Ba2V3O9 (P21): theory against experiment

Volume. Calculations give 14.51 Å³/atom with r2SCAN+rVV10, 15.99 Å³/atom with SevenNet-0 (machine-learned potential), 14.53 Å³/atom with r2SCAN+U+rVV10, 15.93 Å³/atom with PET-OMat-S (machine-learned potential), 15.73 Å³/atom with PBE+U, 15.09 Å³/atom with HSE, 14.67 Å³/atom with r2SCAN+D3(BJ)-ATM, 14.94 Å³/atom with r2SCAN+U, 14.49 Å³/atom with HSEsol, 14.99 Å³/atom with HSE12, 14.64 Å³/atom with GGA-PBEsol and 14.91 Å³/atom with r²SCAN. Measurements give 14.70 Å³/atom (diffraction).